Bi2SnTe [I-42d]; r2SCAN meta-GGA; density of states within about 0.2 eV of the Fermi energy 0.554 states/eV per atom
Sc2Se2Te [R3m, rhombohedral]; r2SCAN+rVV10; ρ_calc 4.836 g/cm3; mean nearest-neighbour distance 2.736 Å; a-axis lattice constant 3.925 Å; lattice constant c 28.99 Å; avg. NN distance at the Sc site (6 neighbors) 2.782 Å
ordered Mg2.5Cd0.5Zn2Sn [I4/mmm, tetragonal]; r2SCAN meta-GGA; mean atomic volume 19.6 Å3/atom
2H-gold, -1% [11-20] uniaxial strain; EAM (force field); lowest optical phonon frequency at Γ (imaginary shown as negative) 45.86 cm-1
Ag3TiF7 [Cm]; r2SCAN meta-GGA (remark: without LO-TO splitting); highest Γ-point phonon frequency 554 cm-1
CuInSiSe4 [I-4, tetragonal]; MACE-MPA-0 (machine-learned potential); mean atomic volume 26.0 Å3/atom
Co3GeAl2 [P4/mmm, tetragonal]; DFT (PBEsol); density of states within about 0.2 eV of the Fermi energy 0.486 states/eV per atom; spin polarization around the Fermi energy 39.73 %; largest local spin magnetic moment μ_spin 0.545 μB
Au3Cu [Pm-3m], -3% uniaxial strain along [111]; PET-OMAD-S (machine-learned potential); mean atomic volume 15.6 Å3/atom; vs expt.: unstrained Au3Cu (Pm-3m): volume 17.07 Å³/atom (diffraction)
MgAgAlTe3 [Cm, monoclinic]; vdW-DF; reciprocal of the direction-averaged inverse hole effective mass 0.733 mₑ
SiO2 [C2], +1.5% uniaxial strain along [100], other dimensions held; DFT (PBEsol); lowest optical phonon frequency at Γ (imaginary shown as negative) 59.42 cm-1; ⟨ε_∞⟩ 2.051; polarization-averaged long-wavelength refractive index 1.432; vs expt.: unstrained SiO2 (amorphous): electronic permittivity 2.25; unstrained SiO2 (quartz): refractive index 1.544 (white light)
VRuAgZn [F-43m, cubic]; PBEsol+DMFT; calculated electronic band gap 0.00 eV
AuAgCl6 [R-3, rhombohedral], -1.5% biaxial strain parallel to (0001), zero out-of-plane strain; PBEsol+D3(BJ)-ATM (remark: without LO-TO splitting); highest Γ-point phonon frequency 320 cm-1
ordered In0.8Al0.2P [R3m, rhombohedral]; GFN1-xTB (tight binding); C44 23.65 GPa; Poisson's ratio (Hill) 0.329; estimated Vickers hardness (empirical correlation) 3.953 GPa; polycrystalline longitudinal elastic wave velocity v_l 4.947 km s⁻¹; polycrystalline transverse sound velocity 2.500 km s⁻¹; Debye temperature from elastic constants 283.8 K
Ag2InBSe4 [I-4, tetragonal]; PET-OMAD-S (machine-learned potential); Hill shear modulus 17.47 GPa; polycrystalline Young's modulus (Hill) 48.01 GPa; C11 82.91 GPa; C12 56.00 GPa; C13 54.66 GPa; C33 77.91 GPa
HgMgZnS2Se [Pm, monoclinic]; DFT-LDA; mean atomic volume 22.9 Å3/atom
ordered AlP0.25As0.25Sb0.5 [Pmm2, orthorhombic]; r2SCAN meta-GGA; E_f -0.43 eV atom⁻¹
KHClI [Pm, monoclinic]; r2SCAN meta-GGA; electron effective mass m* 0.43 mₑ
AgScGeO4 [I-4], on the lattice of AgAlGeO4; r2SCAN meta-GGA; mean nearest-neighbour distance 1.841 Å; avg. NN distance at the Sc site (4 neighbors) 1.947 Å
MnS [Cmc21]; PBEsol+DMFT; calculated electronic band gap 2.92 eV
PtS (platinum(II) sulfide) [P42/mmc, tetragonal], -1.5% [100] uniaxial strain; DFT (PBEsol); lowest optical phonon frequency at Γ (imaginary shown as negative) 107.3 cm-1
SrVNO2 [P4mm, tetragonal]; r2SCAN meta-GGA; E_f -2.38 eV atom⁻¹
ordered Mg0.2Zn0.8S0.6Te0.4 [Imm2, orthorhombic], -1% [100] uniaxial strain; DFT (PBEsol) (remark: doubtful); ⟨ε_∞⟩ 6.851; polarization-averaged long-wavelength refractive index 2.617
4H-ZnS [P63mc], +1% uniaxial strain along [11-20]; DFT (PBEsol); elastic strain energy 0.557 meV per atom; uniaxial stress (tension positive) 0.931 GPa
LiAlS2 (lithium aluminum disulfide) [P63/mmc, hexagonal]; HSE06 hybrid DFT; calculated electronic band gap 2.88 eV
ZrMo3S6Te2 [P3m1, trigonal]; rVV10; compression modulus 50 GPa
CaHgZn2Te4 [I-4, tetragonal]; DFT (PBEsol); E_f -0.53 eV atom⁻¹
Ba2MgB2S6 [C2/m, monoclinic]; r2SCAN meta-GGA; E_f -1.49 eV atom⁻¹
Ta2Al3 [P4/m, tetragonal]; optB88-vdW; density of states within about 0.2 eV of the Fermi energy 0.463 states/eV per atom
PbMg2ZnSe4 [Pm, monoclinic], cell parameters taken from PbCd2ZnSe4; HSE06 hybrid DFT; calculated direct band gap 2.297 eV
Hf2NbGe [P4/mmm, tetragonal]; PET-OMAD-S (machine-learned potential); C44 60.85 GPa; Poisson's ratio (Hill) 0.326; polycrystalline longitudinal elastic wave velocity v_l 4.052 km s⁻¹; polycrystalline transverse sound velocity 2.061 km s⁻¹; Debye temperature from elastic constants 259.6 K
ordered Zn0.2Hg0.8Te [R3m, rhombohedral]; r2SCAN meta-GGA; lowest optical phonon frequency at Γ (imaginary shown as negative) 16.79 cm-1; lattice thermal conductivity at 300 K, averaged over x, y and z 0.917 W/(m K); 300 K lattice thermal conductivity (LTC) transverse to the c axis 1.020 W/(m K); lattice thermal conductivity (κ_xx + κ_yy + κ_zz)/3 at 300 K with one isotope per element 0.920 W/(m K)
Hf2TiCN2 [I4/mmm], on the lattice of Hf2ZrCN2; r2SCAN meta-GGA; calculated electronic band gap 0.00 eV